Computed values

ThO2 [P4/nmm] by HSE06 => computed band gap 3.62 eV; vs observed: ThO2 (fluorite (cubic), Fm-3m): band gap 5.4 eV (single crystal, spectroscopic ellipsometry)
Mn3Fe2Ga [I41md] by r2SCAN => computed band gap 0.00 eV